r2SCAN meta-GGA run on Pt3YB (P4mm, tetragonal) finished: bulk modulus = 195 GPa; vs measured: bulk modulus 185 GPa (synchrotron powder XRD in a diamond anvil cell with He)
r2SCAN meta-GGA run on V8Pt (I4/mmm) finished: bulk modulus = 213 GPa
r2SCAN meta-GGA run on Y6GeP2S3 (C2/m) finished: bulk modulus = 87 GPa
r2SCAN meta-GGA run on DyAs (Fm-3m) finished: bulk modulus = 84 GPa
r2SCAN meta-GGA run on Ga4Ni4Sr3 (I-43m, cubic) finished: bulk modulus = 75 GPa
r2SCAN meta-GGA run on PdSr2Ge (Amm2, orthorhombic) finished: bulk modulus = 40 GPa
r2SCAN+U run on ZnFeSn2O6 (P1) finished: bulk modulus = 161 GPa
r2SCAN meta-GGA run on CuInO5P (Pnma, orthorhombic) finished: bulk modulus = 144 GPa
r2SCAN+U run on MoNaRb2F6 (Fm-3m, cubic) finished: bulk modulus = 46 GPa
r2SCAN meta-GGA run on Ir4RhNb (Cmmm, orthorhombic) finished: bulk modulus = 330 GPa
r2SCAN meta-GGA run on AgEu2Si3 (Fddd, orthorhombic) finished: bulk modulus = 67 GPa
r2SCAN meta-GGA run on Sn3Ba4O10 (I4/mmm, tetragonal) finished: bulk modulus = 133 GPa
r2SCAN meta-GGA run on RhBa2O4 (I41/acd, tetragonal) finished: bulk modulus = 116 GPa
r2SCAN+rVV10 run on CuAsTe2 (Pnma) finished: bulk modulus = 39 GPa
r2SCAN meta-GGA run on AlSc2Ge2 (P4/mbm, tetragonal) finished: bulk modulus = 99 GPa
r2SCAN meta-GGA run on BiPtTi6 (Pm-3, cubic) finished: bulk modulus = 136 GPa
r2SCAN meta-GGA run on Zr2MnS4 (C2/m, monoclinic) finished: bulk modulus = 72 GPa
r2SCAN+rVV10 run on AuTe2I (Pmma, orthorhombic) finished: bulk modulus = 39 GPa
r2SCAN meta-GGA run on scandium vanadate (P2/c, monoclinic) finished: bulk modulus = 158 GPa; vs measured: ScVO4 (zircon, I41/amd): bulk modulus 178 GPa (300 K, high-pressure powder XRD)
r2SCAN+rVV10 run on YCa5Te6 (C2/m, monoclinic) finished: bulk modulus = 46 GPa
r2SCAN meta-GGA run on ZnNi2Ge (P4/mmm, tetragonal) finished: bulk modulus = 174 GPa
r2SCAN meta-GGA run on Pd3ZrHf2 (P4/mmm, tetragonal) finished: bulk modulus = 141 GPa
r2SCAN meta-GGA run on MnMo4Ta5 (P4/mmm, tetragonal) finished: bulk modulus = 243 GPa
r2SCAN meta-GGA run on BaMg2B2O6 (P-1, triclinic) finished: bulk modulus = 70 GPa